First-principles data

## CdAlGaSe3Te (space group P1), (100)-plane biaxial strain: +3%
r2SCAN+SOC results
calculated minimum vertical band gap: 1.866 eV

## MgCd3S4 (space group R3m)
HISS results
lowest ω_opt(Γ) (< 0 if imaginary): 37.41 cm-1

## platinum monoboride (space group I4/mmm)
PET-OMat-S (machine-learned potential) results
mean atomic volume: 14 Å^3/atom
observed: PtB (P63/mmc): volume = 9.91 Å³/atom (diffraction)

## CuAgGa2S2Se2 (space group P1)
PBEsol results
formation energy: -0.5 eV/atom

## CaMgSe2 (space group R3m)
HSE06+BSE results
E_b^exc of the direct-exciton ground state: 0.283 eV
index of refraction n at a wavelength of 589 nm accounting for electron-hole attraction: 2.662

## PdZn3N (space group Pm-3m)
OFR2 results
mean atomic volume: 13 Å^3/atom

## Mg4ScAg3 (space group Im-3m)
SevenNet-l3i5 (machine-learned potential) results
mean atomic volume: 19 Å^3/atom

## Hf3LiAl2 (space group P4/mmm)
PET-MAD-S 1.6 (machine-learned potential) results
second-order elastic constant C44: 66.65 GPa
ν (Hill average): 0.307
polycrystalline longitudinal sound velocity: 4.315 km s⁻¹
aggregate shear-wave velocity V_S: 2.278 km s⁻¹
Debye temperature from elastic constants: 285.4 K

## Mg9InSn2 (space group P4/mmm)
SevenNet-0 (machine-learned potential) results
formation energy: -0.1 eV/atom

## IrRh2Al4 (space group Cmmm)
PBEsol results
lowest ω_opt(Γ) (< 0 if imaginary): 116.2 cm-1
λ_e-ph: 0.343
electron mean free path at 300 K: 13.21 nm

## TaGe (space group I41md)
RPA@r2SCAN results
formation energy: -0.1 eV/atom

## Sr2AlBiO6 (space group I4/m)
HSE06 results
remark: without LO-TO splitting
highest-frequency Γ mode without LO–TO splitting: 755 cm-1

## Ni2Sn (space group Fd-3m)
BEEF-vdW results
formation energy: 0.0 eV/atom

## Zn6S3Se2Te (space group P3m1)
SevenNet-l3i5+D3(BJ) (machine-learned potential) results
mean atomic volume: 22 Å^3/atom

## Nb9Fe2Ru (space group C2/m), biaxially strained by +2% in the (001) plane, cell otherwise fixed
r2SCAN results
nearest-neighbor distance averaged over all atoms: 2.764 Å
d_min(Ru–first shell): 2.803 Å
longest center-to-vertex distance in the Ru coordination polyhedron: 2.820 Å

## cubic manganese hexafluorozirconate
TPSS results
mean atomic volume: 18 Å^3/atom

## PbCaS2 (space group R-3m)
MACE-MPA-0 (machine-learned potential) results
arithmetic mean of the Voigt and Reuss shear moduli: 32.23 GPa
E_VRH: 80.68 GPa
second-order elastic constant C11: 92.82 GPa
second-order elastic constant C12: 28.17 GPa
second-order elastic constant C13: 38.03 GPa
second-order elastic constant C33: 93.59 GPa

## Ta3Ru4Cu (space group Pmmm)
HISS+SOC results
mean atomic volume: 15 Å^3/atom

## Al3N2P (space group Imm2), -1.6% biaxial strain in the (001) plane
HSE06 results
calculated band gap: 0.3 eV

## CsSrH2F (space group P4/mmm)
r2SCAN+D3(BJ)-ATM results
mean atomic volume: 22 Å^3/atom

## Ba2LuPO6 (space group Fm-3m), (001)-plane biaxial strain: +0.8%
PBEsol results
E(ε) − E(0): 1.564 meV atom⁻¹
mean biaxial stress (tension positive): 2.484 GPa

## BaCaZn2Ga2 (space group P-3m1)
OFR2 results
mean atomic volume: 23 Å^3/atom

## Na2ZnSiS2Se2 (space group Fmm2), (010)-plane biaxial strain: -1.2%
r2SCAN results
longest center-to-vertex distance in the Si coordination polyhedron: 2.272 Å
strain component in the direction normal to (010): 0.668 %

## Mg2Ge (space group P-62m)
vdW-DF2 results
formation energy: -0.2 eV/atom
observed: Mg2Ge (CaF2 type (C1), Fm-3m): formation enthalpy = -115 kJ/mol, or -0.399 eV/atom (298 K)